First-principles data

With AM05, we obtain for $\mathrm{Bi_{Si}}$ (site 1 of 3) in Co$_{6}$HfZr$_{2}$Si$_{6}$ [#139] (8.33% Bi doping) a mean density of states in a window of roughly ±0.4 eV centred on E$_{F}$ of 0.637 states/eV per atom.
With r²SCAN, we obtain for V$_{4}$Co$_{5}$RhPt$_{2}$ [#8] an E$_{form}$ of -0.18 eV/atom.
With r2SCAN+D3(BJ), we obtain for a sheet of W2Se3Te [P2/m] (2 layers) a cleavage energy E$_{cl}$ of 0.48 J/m².
Calculations on the (100) surface of YNbSn [P4/nmm] (10.4 Å film) with r2SCAN+rVV10 (remark: doubtful) yield a mean density of states in a window of roughly ±0.2 eV centred on E$_{F}$ of 0.767 states/eV per atom.
With r2SCAN+D3(BJ)+SOC, we obtain for the Pt$_{3}$Ag$_{2}$ (1 1 0) surface [#139] (film thickness 7.8 Å) (remark: doubtful: it includes the strain energy of another functional's geometry) a surface energy of 2.04 J/m².
Calculations on the CoCu$_{3}$Al (1 1 0) surface [#107] (film thickness 7.5 Å) with HISS yield a computed electronic band gap of 0.00 eV.
With PBEsol, we obtain for the SrO$_{2}$ (1 0 0) surface [#63] (film thickness 7.7 Å) a surface energy of 0.41 J/m².
Calculations on ScInCrO$_{6}$ [#42] with GW (G0W0@r2SCAN) yield a computed electronic band gap of 3.64 eV.
With LDA, we obtain for the LaZnSi (11$\bar{2}$0) surface [#194] (film thickness 8.3 Å) (remark: doubtful: it includes the strain energy of another functional's geometry) a surface energy of 1.48 J/m².
Calculations on GdCrO$_{4}$ [#141] with MACE-MPA-0 (machine-learned potential) yield a volume of 14.1 A^3/atom. Measurements on it find a volume of 13.66 Å³/atom (diffraction).
Calculations on the Ca$_{4}$Ga$_{2}$Al (10$\bar{1}$1) surface [#166] (film thickness 8.7 Å) with PBEsol yield a mean density of states in a window of roughly ±0.2 eV centred on E$_{F}$ of 1.216 states/eV per atom.
Calculations on the Hf$_{2}$Au$_{2}$In (1 0 0) surface [#136] (film thickness 11.2 Å) with vdW-DF-cx yield a workfunction of 3.99 eV.
With r2SCAN+SOC, we obtain for neutral $\mathrm{V_{Zn}}$ (site 1 of 2) in BaSr$_{3}$Zn$_{2}$ [#12] (calculated in a cell of 36 atoms) a mean density of states in a window of roughly ±0.4 eV centred on E$_{F}$ of 1.142 states/eV per atom.
With PBEsol, we obtain for LaCoGa$_{6}$ [#123] a mean density of states in a window of roughly ±0.4 eV centred on E$_{F}$ of 0.412 states/eV per atom.
With PET-OMat-S (machine-learned potential), we obtain for $\mathrm{Ti_{Nb}}$ (next to 2 Al, 6 Mo and 6 Nb) in Nb$_{6}$Mo$_{5}$Al [#12] (1 out of 12) a substitution energy of -0.16 eV.
With HSE06, we obtain for the Hf$_{2}$TlC MAX phase (10$\bar{1}$0) surface (film thickness 11.5 Å) a workfunction of 3.53 eV.